Calculated properties

With DFT-PBEsol, we obtain for ordered Mg0.5Hg0.5Se0.25S0.75 (Fmm2, No. 42) a density of 5.239 g/cm³, a mean distance to the nearest neighbour of 2.488 Å, a lattice constant a of 8.315 Å, a lattice constant b of 8.332 Å, a lattice constant c of 11.44 Å and a mean distance from S to its 4 nearest neighbours of 2.502 Å.

With DFT-PBE, we obtain for rutile ruthenium oxide a density of states within about 0.4 eV of the Fermi level of 0.648 states/eV per atom.

With DFT-PBEsol, we obtain for a neutral B vacancy defect (VB) (site 2 of 2) in NbTiB2 (Amm2, No. 38) (28-atom cell) (remark: doubtful: the average over energy may be far from the value at the Fermi level itself, and can even change the other way) a density of states within about 0.4 eV of the Fermi level of 0.470 states/eV per atom.

Calculations on Si2GeO6 (C222, No. 21) with DFT-PBEsol (remark: doubtful: it includes the strain energy of another functional's geometry) yield an energy of mixing from SiO2 and GeO2 in the P6222 structure of 3.264 meV/atom.

With PBE+D3(BJ), we obtain for Sb4SeS3I4 (Pm, No. 6) a volume of 29.3 Å³/atom.

Calculations on a Bi-on-Ge substitution (BiGe) (site 4 of 5) in ordered Si3.5Ge2.5C (R3m, No. 160) (1 in 15) with revTPSS yield a density of states within about 0.4 eV of the Fermi level of 0.142 states/eV per atom.

Calculations on a neutral P vacancy defect (VP) (next to 3 Al and 1 Ga) in ordered Ga0.5Al0.5P (R3m, No. 160) (28-atom cell) with DFT-PBE yield a net spin moment of the cell of 0.999 μB and a largest spin moment on one atom of 0.192 μB.

Calculations on a (11-20)-oriented FeMnTe2 surface (P-3m1, No. 164) (8.3 Å film) with DFT-PBE (remark: doubtful) yield a net moment of 1.46 μB/atom.

With DFT (r2SCAN), we obtain for a neutral Ta vacancy defect (VTa) (site 2 of 2) in NbTa2TiC4 (R3m, No. 160) (32-atom cell) a mean outward shift of the defect site's first shell of neighbours of 0.047 Å and a largest shift of a host atom of 0.096 Å.

With PBE0@PBE, we obtain for a free-standing 2D crystal of stannous oxide (SnO) (Pmn21, No. 31) (2 layers) an electron affinity of 2.58 eV. In experiments on SnO (P4/nmm), the electron affinity is 3.8 eV (printed film about 4 nm thick, UPS).

Calculations on a (0001)-oriented trigonal tellurium surface (11.9 Å film) with DFT-PBE yield a work function of 5.37 eV. In experiments on Te (P3121), the work function is 4.95 eV.

Calculations on a (100)-oriented ordered Hf0.5Ti0.5O2 surface (Pmma, No. 51) (7.8 Å film) with PET-OMat-S+D3(BJ) (machine-learned potential) yield a surface energy of 1.03 J/m2.

Calculations on a neutral O vacancy defect (VO) (site 2 of 2) in ordered In0.5GaAl0.5O3 (R3, No. 146) (40-atom cell, from the pure elements) with DFT-PBEsol yield a defect formation energy of 5.03 eV.

With DFT-PBEsol, we obtain for AgAu2PtPd2 (Amm2, No. 38) a mean distance from Pd to its 12 nearest neighbours of 2.816 Å.

With DFT-PBEsol, we obtain for Zr3Si3N8 (R3, No. 146) a hole mass (harmonic mean over directions) of 1.494 m_e.

Calculations on a Ge-on-Si substitution (GeSi) (next to 2 Hf, 6 Si, 1 Ti and 3 W) in ordered Ti0.5Hf0.5WSi2 (Pmm2, No. 25) (12.5% Ge) with DFT (LDA) (remark: doubtful: the cells may differ in a second way, such as a distortion that only some of them made, so their differences needn't come from the stated change) yield a density of states within about 0.4 eV of the Fermi level of 0.480 states/eV per atom.

With DFT-PBEsol, we obtain for a (11-20)-oriented ordered In0.5Al0.5N surface (P3m1, No. 156) (8.3 Å film) an ionization energy of 5.36 eV.

Calculations on a (0001)-oriented rhombohedral elemental antimony surface (R-3m, No. 166) (11.0 Å film) with CHGNet 0.3.0 (machine-learned potential) yield a surface energy of 0.17 J/m2.

With DFT (LDA), we obtain for a (001)-oriented scheelite-type zirconium orthogermanate surface (7.9 Å film) (remark: doubtful: it includes the strain energy of another functional's geometry) a surface energy of 1.59 J/m2.

With hybrid DFT (HSE06), we obtain for the (001) surface of ThGeO4 (I41/a) (11.5 Å film) an electron affinity of 2.26 eV.

Calculations on the (0001) surface of stannic oxide (SnO2) (P3121, No. 152) (12.5 Å film) with DFT-PBE yield an electron affinity of 6.12 eV. Measurements on SnO2 (P42/mnm) find an electron affinity of 4.8 eV.

Calculations on a neutral Ge interstitial in Si2GeSn (Pmm2) (32-atom cell, from the pure elements) with PET-OMat-S (machine-learned potential) yield a defect formation energy of 2.51 eV.

With DFT (LDA), we obtain for a (010)-oriented Pt3S2Se4 surface (C2/m, No. 12) (16.7 Å film) (remark: doubtful: it includes the strain energy of another functional's geometry) a surface energy of 1.38 J/m2.

Calculations on gamma-CuTi with DFT-PBE yield a density of states at the Fermi level of 0.606 states/eV per atom and a mean Fermi velocity of 3.772 10⁵ m/s.